Within DFT (LDA), trigonal In6N5P (space group P31m) is found to have a theoretical bandgap of 0.0 eV.
tetragonal OsGaAl (space group I4mm) was studied in MN12-SX, where its theoretical bandgap equals 0.8 eV.
tetragonal InTlBi2 (space group I-42d) was studied in DFT-PBEsol, where its theoretical bandgap equals 0.0 eV.
Within HSEsol, orthorhombic TbGeBi (space group Cmcm) is found to have a theoretical bandgap of 0.0 eV.
As measured, unstrained TiS2 (P-3m1) has a band gap of 0.2 eV (approximate, degenerate semiconductor). Within evGW0@r2SCAN, TiS2 (space group C2/m) (on the lattice of ZrS2) is found to have a theoretical bandgap of 1.3 eV.
When unstrained In2S3 (β, I41/amd) is measured, the band gap is 2.0 eV. Within DFT (LDA), rhombohedral In2S3 (space group R-3c) ([0001], [1-100] shear strain component = +3%) is found to have a theoretical bandgap of 0.4 eV.
Within DFT-HSE06, cubic Mg6In2N (space group Fm-3m) is found to have a theoretical bandgap of 0.0 eV.
Ba2Ni2SnSbGe4 (space group Amm2) was studied in DFT-HSE06, where its theoretical bandgap equals 0.0 eV.
Within DD-RSH-CAM, tetragonal ordered AlAs0.8Sb0.2 (space group I-4) (uniaxial strain ε = +0.8% along [001]) is found to have a theoretical bandgap of 2.0 eV.
orthorhombic Pb3CdSeTe3 (space group Amm2) was studied in r2SCAN+SOC, where its theoretical bandgap equals 0.4 eV.
In the lab, LiIO3 (P63) shows a band gap of 4.43 eV (experimental indirect gap at room temperature). Within vdW-DF3-opt2, hexagonal LiIO3 is found to have a theoretical bandgap of 3.0 eV.
Within DFT (LDA), trigonal BaZnO2 (space group P3_121) (uniaxial strain ε = -3% along [1-100]) is found to have a theoretical bandgap of 2.3 eV.
La6Sb3Se2S (space group C2/m) was studied in HSE03, where its theoretical bandgap equals 0.0 eV.
cubic Cs2TlInF6 (space group Fm-3m) was studied in DD-RSH-CAM, where its theoretical bandgap equals 7.4 eV.
tetragonal AlPt5P (space group P4/mmm) was studied in HSEsol, where its theoretical bandgap equals 0.0 eV.
Within AM05, hexagonal V2Pt3Ir3 (space group P-6m2) is found to have a theoretical bandgap of 0.0 eV.
monoclinic ordered Sn0.375Ge0.625 (space group Cm) ((001) in-plane biaxial strain of +1%) was studied in DFT-PBEsol, where its theoretical bandgap equals 0.0 eV.
Within DFT-HSE06, monoclinic Lu2Sn2O7 (space group C2/m) is found to have a theoretical bandgap of 4.4 eV.
rhombohedral Li2MgHgN2 (space group R3m) was studied in DFT (LDA), where its theoretical bandgap equals 0.0 eV.
Within DFT-HSE06, cubic ordered Al0.25In0.75N (space group P-43m) is found to have a theoretical bandgap of 1.5 eV.
Within DFT-HSE06, monoclinic TlPS2Se2 (space group C2) is found to have a theoretical bandgap of 1.7 eV.
Within DFT-PBEsol, rhombohedral YInS2 (space group R-3m) (using the ScInS2 cell parameters) (remark: doubtful: the gap is so narrow that the bands may be crossed or inverted) is found to have a theoretical bandgap of 0.0 eV.
orthorhombic PtCu2Al3 (space group Cmmm) was studied in DFT-HSE06, where its theoretical bandgap equals 0.0 eV.
trigonal MoSiGe (space group P3_212) (at 3 gigapascals) was studied in rSCAN (remark: doubtful: the gap is so narrow that the bands may be crossed or inverted), where its theoretical bandgap equals 0.1 eV.